Crystal  Symmetry  System  Theory  Remark  Result  experimental value
TaP4  P4/mmm  (101) surface, 8.1 Å film  AM05  -  surface energy γ 1.01 J/m²  -
Nb3CN2  P-6m2  neutral native N interstitial, 24 atoms per supercell  rev-vdW-DF2  -  N(E) within ~0.4 eV of EF 0.232 states/eV per atom  -
B2 MgAu  Pm-3m  (110) surface, 11.5 Å film  PBEsol  -  surface energy γ 0.99 J/m²  -
Y2AlSi2  Immm  (100) facet, d_slab = 6.1 Å  r²SCAN  doubtful: it includes the strain energy of another functional's geometry  surface energy γ 1.50 J/m²  -
zincblende GaN  -  -  PBEsol  -  lattice constant a 4.496 Å; ρ_calc 6.119 g/cm^3; mean nearest-neighbour distance 1.947 Å; N–neighbour distance averaged over the 4 closest atoms 1.947 Å  a = 4.52 Å (β), density = 6.095 g/cm³ (zincblende)
HfS3  P21/m  under +1.5% of biaxial strain in the (001) plane  HSE06  -  calculated largest Eg near the Fermi energy 2.018 eV; calculated energy gap between occupied and unoccupied states 2.018 eV  unstrained HfS3 (ZrSe3 type, P21/m): optical gap = 2.8 eV (optical absorption)
NiCuAl  I4mm  (110) facet, d_slab = 12.3 Å  r²SCAN  -  N(E) within ~0.2 eV of EF 0.422 states/eV per atom  -
SiGe2N4  P21/m  (010) surface, 7.6 Å film  PET-OMAD-S (machine-learned potential)  -  surface energy γ 2.30 J/m²  -
Ge3Si3N8  Pm  neutral Ge vacancy (site 2 of 3), 42-atom cell, from the pure elements  WC  doubtful: it includes the strain energy of another functional's geometry  energy of formation 8.59 eV  -
HfZrO4  Pmmn  (100) surface, 5.3 Å film  MACE-MPA-0 (machine-learned potential)  -  surface energy γ 1.55 J/m²  -
RhCoAl2  P4/mmm  -  PBE  -  longitudinal sound velocity vl (polycrystalline) 6.797 km/s; transverse wave speed cT in a polycrystalline solid 3.883 km/s; ΘD (elastic) 552.2 K  -
corundum-type Ti2O3  R-3c  (0001) surface, 9.3 Å film  PBEsol  -  surface energy γ 1.85 J/m²  -
AgCoO2  R-3m  (11-20) facet, d_slab = 8.5 Å  PBEsol  -  ionization potential 4.52 eV  -
VSe  P6_3/mmc  (10-10) facet, d_slab = 12.7 Å  PBEsol  -  N(E) within ~0.2 eV of EF 1.060 states/eV per atom; spin polarization near EF 51.31 %; maximum site-projected spin moment 1.750 Bohr magnetons  -
defect stannite ZnIn2Se4  I-42m  (101) surface, 10.5 Å film  PBE  -  surface energy γ 0.41 J/m²  -
A15 V3Si  -  -  LAK  -  N(E) within ~0.4 eV of EF 1.148 states/eV per atom  -
CoNiSi4  R-3m  (11-20) surface, 7.5 Å film  PBE  -  WF 4.97 eV  -
GeAsSe  -  neutral Ge vacancy (site 2 of 2) in a sheet, 24 atoms per supercell  PBE  -  ionization potential 5.12 eV  -
BaSrZnWO6  F-43m  -  r²SCAN  -  volume 13.1 Å^3/atom  -
In2GaAl3N6  P3m1  Si substituting for N (site 6 of 6), 1 in 18  PBE  -  net μ_spin per cell 1 Bohr magnetons; maximum site-projected spin moment 0.220 Bohr magnetons  -
Al3PAs2  Cc  (010) facet, d_slab = 11.9 Å  SCAN  -  electron affinity 4.41 eV  -
Te3Se  Im-3m  -  PBEsol  doubtful: the cell and its end members may not have kept one structure  alloy formation energy referenced to the Pm-3m phases of tellurium and selenium 13.59 meV per atom  -
TaW3Si8  Cmmm  Sn atom occupying a Si lattice site (next to 5 Si, 1 Ta and 4 W), 1 of 24 replaced  PBEsol  -  ΔE_sub 2.07 eV  -
La6In2CO  P4/mmm  Ba atom occupying a La lattice site (next to 2 C), with 3.33% barium  PBE  -  lattice constant a 5.191 Å; lattice parameter c 10.35 Å; average bond length at the dopant site (2 nearest neighbors) 2.826 Å; relative change in volume per atom 0.735 %  -
In2Ga2As3Sb  R3m  (11-20) surface, 4.2 Å film  PBEsol  -  mean nearest-neighbour distance 2.505 Å; film thickness measured between the outermost atomic centers 2.886 Å; shortest interatomic contact 2.405 Å  -
δ′-Ti2N  -  -  PBE  -  volume 12.7 Å^3/atom  volume = 12.58 Å³/atom (diffraction)
NaLi5Cl4Br2  C2/m  -  PBEsol  -  ρ_calc 2.686 g/cm^3; mean nearest-neighbour distance 2.512 Å; lattice constant a 6.502 Å; lattice constant b 11.23 Å; lattice parameter c 6.491 Å; angle β between the conventional lattice vectors a and c 110.3 deg  -
GaB5As6  Cm  Se atom occupying an As lattice site (site 5 of 6), 1 of 18 replaced  r²SCAN  -  lattice constant a 13.00 Å; lattice constant b 3.489 Å; lattice parameter c 8.306 Å; average bond length at the dopant site (4 nearest neighbors) 2.148 Å; relative change in volume per atom 0.379 %  -
PdTa2S3Te2Se  -  atomically thin sheet  PBE  -  N(E) within ~0.4 eV of EF 0.257 states/eV per atom; enthalpy of mixing from the two-dimensional end members PdTa2S3Se3 and PdTa2S3Te3 of the same structure type 2.315 meV per atom  -
Zn6S2Se3Te  Pm  -  PBEsol  -  heat of formation -0.64 eV/atom  -
B2 AlIr  -  -  PBE  doubtful  N(E) within ~0.4 eV of EF 0.268 states/eV per atom  -
ZrSn3Se8  P-3m1  -  r2SCAN+D3(BJ)  -  lattice constant a 7.648 Å; lattice parameter c 6.211 Å; ρ_calc 5.696 g/cm^3; mean nearest-neighbour distance 2.707 Å; Se–neighbour distance averaged over the 3 closest atoms 2.715 Å  -